When orthorhombic CaLuO₄Y (space group Pnma) is calculated with r²SCAN+U ΔSCF, scaled to measurement, the estimated position of the lowest-energy 4f–5d absorption of trivalent cerium is 2.39 eV.
We ran r2SCAN meta-GGA on Mg2Ag7Ga3 (space group P-3m1) and found that its average volume per atom is 17.0 Å³/atom.
We ran r2SCAN meta-GGA on trigonal Ag₅GaPt₃ (space group P3̄m1) and found that its incompressibility is 134 GPa.
When triclinic ILaMn₃O₂₄Se₇ (space group P1) is calculated with HSE06 hybrid DFT, the average volume per atom is 16.4 Å³/atom.
When SmBS3 (space group Pna21) is calculated with HSE06 hybrid DFT (remark: 4f levels left out), the calculated VBM–CBM gap is 3.32 eV.
We ran r²SCAN+D4 on the neutral V_{Se} defect in β-gallium selenide (space group P6₃/mmc) and found that its change in total cell magnetization due to one vacancy is 0.00 Bohr magnetons.
When Ba2La2O5 (space group P-3m1) is calculated with HSE06 hybrid DFT, the calculated VBM–CBM gap is 4.00 eV.
When monoclinic N₈Sc₃Zr₄ (space group C2/m) is calculated with r2SCAN meta-GGA, the shear modulus is 146 GPa and the Young modulus is 353 GPa.
When the (001) surface of Th2In5Te2 (space group I4/mmm) (slab: large) is calculated with RPBE, the Ead of H using RPBE is 0.15 eV, the CO adsorption energy (RPBE) is -0.32 eV and the RPBE adsorption energy of H relative to that of CO is 0.46 eV.
We ran r2SCAN meta-GGA on the (113) surface of Pr4Cu2Te3 (space group C2/m) and found that its work function is 2.93 eV.
We ran r²SCAN+rVV10 on orthorhombic AlCLi (space group Pnma) and found that its magnetization M is 0.00 μ_B/atom.
We ran r²SCAN+rVV10 on orthorhombic Al₂BaTe₄ (space group Fddd) and found that its E_form is -1.05 eV per atom.
When orthorhombic K₂MgS₂ (space group Ibam) is calculated with HSE06 hybrid DFT, the calculated VBM–CBM gap is 3.86 eV.
We ran r2SCAN meta-GGA on Ta3WCo12 (space group Im-3m) and found that its E_form is -0.03 eV per atom.
When tetragonal Ba₅F₂O₁₁Sc₂Sn₂ (space group I4/mmm) is calculated with r2SCAN meta-GGA, the shear modulus is 61 GPa and the Young modulus is 157 GPa.
We ran r2SCAN meta-GGA on Cu16Hg8Si7PoTe32 (space group P-42m) and found that its shear modulus is 21 GPa and its Young modulus is 56 GPa.
We ran r2SCAN meta-GGA on tetragonal CsMg₃PTe₂ (space group P4₂/mmc) and found that its average volume per atom is 33.2 Å³/atom.
We ran r2SCAN meta-GGA on tetragonal Ga₃Nb(101) (space group I4/mmm) and found that its work function is 4.44 eV.
When orthorhombic C₂NRe₆(310) (space group Cmcm) is calculated with r2SCAN meta-GGA, the γ_surf is 3.26 J/m^2.
When monoclinic Pt₃W (space group C2/m) is calculated with r2SCAN meta-GGA, the E_form is -0.31 eV per atom.
When NiAs-type magnesium selenide is calculated with a hybrid's calculation of manganese's light (HSE06 ΔSCF on r²SCAN+U's structure, scaled to measurement), the Mn²⁺ emission energy is 1.88 eV.
When monoclinic O₃₃Ta₁₃ (space group C2/m) is calculated with r2SCAN meta-GGA, the average volume per atom is 14.4 Å³/atom.
We ran r2SCAN meta-GGA on the neutral V_{Sn} defect in monoclinic Au₄Hf₃Sn₄ (space group Cm) (Sn-rich) and found that its formation energy E_f is 2.67 eV.
When orthorhombic AuIn₂PdRh (space group Cmmm) is calculated with r2SCAN meta-GGA, the incompressibility is 149 GPa.
We ran HSE06 hybrid DFT on monoclinic Ga₈La₇O₂₄Y (space group Pm) and found that its E_form is -2.79 eV per atom.
When trigonal CaF₆Sn (space group P3̄1c) is calculated with HSE06 hybrid DFT, the calculated direct gap Eg^dir is 8.08 eV.
When Sr(NO3)2 (space group Pa-3) is calculated with GGA-PBEsol, the ρ is 3.02 g/cm^3 and the energy above the convex hull of competing phases is -331 meV/atom. Measurements on it find a density of 2.986 g/cm³ (single crystal, 293 K).
We ran derived from HSE06, and from the study of doping limits (r²SCAN, against HSE06's band edges) on monoclinic As₂₀CaMg₉Si₁₀ (space group P2₁) and found that its Fermi energy range ΔEF between the two doping limits is 0.70 eV.
We ran r2SCAN meta-GGA on rhombohedral ordered Ga₀.₅Al₀.₅Sb(112̄0) (space group R3m) and found that its E_vac − E_VBM is 4.88 eV.
We ran HSE06 hybrid DFT on tetragonal potassium pentafluorotellurate (space group P4/nmm) and found that its calculated direct gap Eg^dir is 6.66 eV and its calculated fundamental gap including spin–orbit effects is 6.55 eV.
When orthorhombic Ac₂Au(210) (space group Pnma) is calculated with r2SCAN meta-GGA, the work function is 2.88 eV.
We ran r2SCAN meta-GGA on Ti19N20 (space group I4/m) and found that its incompressibility is 284 GPa.